Calculated properties

1. GaAlS2Se (010) surface in #8, 5.6 Å thick film: HSE (remark: doubtful: the cells may differ in a second way, such as a distortion that only some of them made, so their differences needn't come from the stated change) theoretical band gap 3.30 eV
2. Nb3Rh2Cu2Al in Pmm2: LDA theoretical band gap 0.00 eV
3. Mg3Au2Ag2 in R-3m, (0001) surface, 13.4 Å film: r²SCAN theoretical band gap 0.00 eV
4. Hf3SnSe8 in P2/m: HSE06+D3 theoretical band gap 0.54 eV
5. Hf-Nb-Au compound HfNbAu in #129, (100) slab, 5.1 Å thick film: PBEsol+DMFT theoretical band gap 0.00 eV
6. magnesium lanthanum rhodium germanide MgLaRhGe2 in #119: EV93 theoretical band gap 0.00 eV
7. Pt8In in I4/mmm, (100) surface, 8.4 Å film: r²SCAN theoretical band gap 0.00 eV
8. Ti3Pt4Bi4 in I-42m: r2SCANh theoretical band gap 0.96 eV
9. Y-Ni compound Y2Ni3 in #64, (110) slab, 4.4 Å thick film: GGA-PBEsol theoretical band gap 0.00 eV
10. Cu2ZnSnS4 in Pmc21: r2SCAN-L theoretical band gap 0.00 eV
11. Al2AsSb in Pmc21, (010) surface, 21.7 Å film: GGA-PBEsol theoretical band gap 0.65 eV
12. MgZn3Ga2P2N8 in #1: DD-r2SCANH+SOC theoretical band gap 4.37 eV
13. rubidium vanadium chloride RbVCl6 in #12, (010) slab, 17.2 Å thick film: HSE theoretical band gap 1.97 eV
14. SrAgVTe3 in P21/m, (100) surface, 7.6 Å film: HSE theoretical band gap 0.85 eV
15. Ru2GeSi in P21: HSE theoretical band gap 0.65 eV [experiment: RuSi0.5Ge0.5 (alloy, P213): band gap 0.2 eV (electrical transport)]
16. Nb-W compound Nb3W4 in #166, (10-11) slab, 7.7 Å thick film: WC theoretical band gap 0.00 eV
17. Rb4K2AsBi in P3m1: GGA-PBEsol theoretical band gap 0.00 eV
18. 2H-CdI2 in P-3m1, sheet, 1 layer: PBE0@PBE theoretical band gap 4.10 eV [experiment: CdI2 (P-3m1): band gap 3.48 eV (an indirect gap, at 77 K, by optical absorption, on a single crystal)]
19. LaHf2Ir2 in I4/mmm, (100) surface, 4.5 Å film: HSE theoretical band gap 0.00 eV
20. CaGaAsO in #186: HSE theoretical band gap 2.43 eV
21. magnesium mercury selenide Mg3Hg2Se5 in #119, (100) slab, 8.5 Å thick film: HISS theoretical band gap 2.26 eV
22. cadmium zinc oxide Cd5ZnO6 in #12, (010) slab, 4.9 Å thick film: HSE theoretical band gap 0.00 eV [experiment: Cd5ZnO6 (alloy, Fm-3m): band gap 1.09 eV (film, ARPES)]
23. gold indium telluride AuInTe2 in #4: HSE theoretical band gap 0.71 eV
24. rubidium lanthanum chloride Rb3LaCl6 in #12, (010) slab, 16.0 Å thick film: r²SCAN theoretical band gap 5.06 eV